Calculated properties

DFT-HSE06 predicts that monoclinic C10H20O2 in P21 has a calculated direct band gap of 7.25 eV and a calculated band gap including spin-orbit coupling of 7.21 eV.

DFT-HSE06 gives orthorhombic SrAgPuS3 in Cmcm a calculated direct band gap of 2.03 eV.

DFT-HSE06 gives orthorhombic Ba4YSbO8 in Cmmm a calculated direct band gap of 4.90 eV, a calculated band gap including spin-orbit coupling of 4.69 eV and a calculated SOC-corrected minimum direct gap of 4.90 eV.

DFT-HSE06 predicts that cubic Cs2TlCrI6 in Fm-3m has a calculated direct band gap of 1.90 eV and a calculated band gap including spin-orbit coupling of 1.63 eV.

DFT-HSE06 gives monoclinic HoTmO2(OH)2 in Pm (remark: 4f levels left out) a calculated direct band gap of 5.78 eV.

DFT-HSE06 gives monoclinic C5H12CdCl3N in Cc a calculated direct band gap of 5.65 eV and a calculated band gap including spin-orbit coupling of 5.65 eV.

DFT-HSE06 gives cubic Bi12RuO20 in I23 a calculated direct band gap of 2.08 eV, a calculated band gap including spin-orbit coupling of 1.76 eV and a calculated SOC-corrected minimum direct gap of 1.78 eV.

DFT-HSE06 predicts that rhombohedral PmAg2PuO6 in R-3 (remark: 4f levels left out) has a calculated direct band gap of 2.38 eV.

DFT-HSE06 predicts that Cs4NpS4 in I-42m has a calculated direct band gap of 2.94 eV.

DFT-HSE06 predicts that monoclinic NaSeO2Br in P21/m has a calculated direct band gap of 3.10 eV and a calculated band gap including spin-orbit coupling of 2.58 eV.

DFT-HSE06 gives RbZnVF6 in Imma a calculated direct band gap of 3.72 eV.

Experimentally, EuCu3Fe4O12 (Im-3) has a band gap of 0.12 eV (A-site ordered quadruple perovskite, low-temperature antiferromagnetic insulator, ceramic, infrared reflectivity). DFT-HSE06 gives quadruple perovskite EuCu3Fe4O12 a calculated direct band gap of 2.00 eV.

DFT-HSE06 predicts that rhombohedral ThH2Cl2 in R-3m has a calculated direct band gap of 4.24 eV, a calculated band gap including spin-orbit coupling of 3.67 eV and a calculated SOC-corrected minimum direct gap of 4.09 eV.

DFT-HSE06 predicts that C10H15N5O4 in P21 has a calculated direct band gap of 4.50 eV and a calculated band gap including spin-orbit coupling of 4.27 eV.

DFT-HSE06 gives trigonal PbNbVO6 in P3 a calculated direct band gap of 3.22 eV, a calculated band gap including spin-orbit coupling of 2.88 eV and a calculated SOC-corrected minimum direct gap of 3.11 eV.

DFT-HSE06 gives monoclinic RbK2PuF6 in P21/c a calculated direct band gap of 3.41 eV.